Simulation summary

## Cu3Au-type PtCu3, compare: elements
LDA results
DFT-LDA atomic volume: 11.95 Å³ per atom
formation energy in the local density approximation: -0.128 eV/atom
lab value: formation enthalpy = -43.2 kJ/mol

## Pd3ZnIn2 [P-3m1], compare: mixture
LDA results
DFT-LDA atomic volume: 15.56 Å³ per atom
formation energy in the local density approximation: -0.532 eV/atom

## Y2Pd6B [P4/mmm], compare: structure
LDA results
DFT-LDA atomic volume: 15.45 Å³ per atom
formation energy in the local density approximation: -0.822 eV/atom

## TiNiB [Cmcm], compare: mixture
LDA results
DFT-LDA atomic volume: 9.95 Å³ per atom
formation energy in the local density approximation: -0.744 eV/atom

## Cr5B3 [I4/mcm], compare: mixture
LDA results
DFT-LDA atomic volume: 8.71 Å³ per atom
formation energy in the local density approximation: -0.464 eV/atom
lab value: volume = 9.91 Å³/atom (diffraction), formation enthalpy = -248.9 kJ/mol, or -0.3225 eV/atom (tetragonal, 298 K)

## CsCl-type LiAg [Pm-3m], compare: structure
LDA results
DFT-LDA atomic volume: 14.14 Å³ per atom
formation energy in the local density approximation: -0.218 eV/atom
lab value: volume = 15.90 Å³/atom (diffraction)

## alpha-LaB3O6, compare: structure
LDA results
DFT-LDA atomic volume: 10.10 Å³ per atom
formation energy in the local density approximation: -3.084 eV/atom
lab value: volume = 10.60 Å³/atom (diffraction)

## TaNb2O3 [P4/mmm], compare: mixture
LDA results
DFT-LDA atomic volume: 12.02 Å³ per atom
formation energy in the local density approximation: -2.350 eV/atom

## Li2HPO4 [Pmn21], compare: mixture
LDA results
DFT-LDA atomic volume: 9.17 Å³ per atom
formation energy in the local density approximation: -2.381 eV/atom

## tetragonal Lu2Ge2O7, compare: structure
LDA results
DFT-LDA atomic volume: 12.14 Å³ per atom
formation energy in the local density approximation: -2.905 eV/atom
lab value: volume = 12.43 Å³/atom (diffraction)

## BaGe3 [P63/mmc], compare: mixture
LDA results
DFT-LDA atomic volume: 23.84 Å³ per atom
formation energy in the local density approximation: -0.442 eV/atom

## Mg6PdAl2 [P-62m], compare: mixture
LDA results
DFT-LDA atomic volume: 18.66 Å³ per atom
formation energy in the local density approximation: -0.195 eV/atom

## rock-salt HfN [Fm-3m], compare: structure
LDA results
DFT-LDA atomic volume: 11.15 Å³ per atom
formation energy in the local density approximation: -2.106 eV/atom
lab value: volume = 11.53 Å³/atom (diffraction), formation enthalpy = -374 kJ/mol (298 K)